As measured, O3 Sc2 (Ia-3) has a band gap of 5.7 eV. O3 Sc2 (Pbca) was studied in HSE06, where its computed smallest direct gap equals 5.821 eV.
Mg1 S2 Sn1 (I-42d) was studied in HSE06, where its computed smallest direct gap equals 1.919 eV and its hole mass (harmonic mean over directions) equals 0.698 m_e.
Within OFR2, Li1 O4 Sc1 Zn2 (I-42m) (keeping the LiZn2GaO4 lattice) is found to have a computed smallest direct gap of 2.956 eV.
Cd1 Mg1 O6 Zn4 (P3) (-1.5% biaxial strain parallel to (0001)) was studied in evGW@r²SCAN, where its computed smallest direct gap equals 3.289 eV.
delafossite YCuO2 (R-3m) was studied in GLLB-SC, where its computed smallest direct gap equals 5.354 eV.
Within r²SCAN+rVV10, As1 B2 Ga1 N2 (Fmm2) is found to have a computed smallest direct gap of 1.456 eV.
Within r²SCAN+D3(BJ), Br3 F1 H2 In2 (P3m1) is found to have a computed smallest direct gap of 1.826 eV.
Within HSE06, LuSeO3F (P-1) (-1.5% biaxial strain in the (001) plane) is found to have a computed smallest direct gap of 5.667 eV.
Cd4 S1 Se2 Te1 (Pmm2) (pressurized to 2 GPa) was studied in PBE0@PBE, where its computed smallest direct gap equals 1.891 eV.
As measured, unstrained CuGaO2 (Pna21) has a band gap of 1.47 eV (powder, diffuse reflectance absorption edge). 2H-CuGaO2 (P63/mmc) (-1% uniaxial strain along [0001]) was studied in r²SCAN0, where its computed smallest direct gap equals 4.851 eV.
Within r²SCAN, C24H18N6 (P-1) (at 0.5 GPa) is found to have a computed smallest direct gap of 0.233 eV.
Ge1 O4 Si1 (I4_1md) was studied in GW (G0W0@PBE), where its computed smallest direct gap equals 5.687 eV.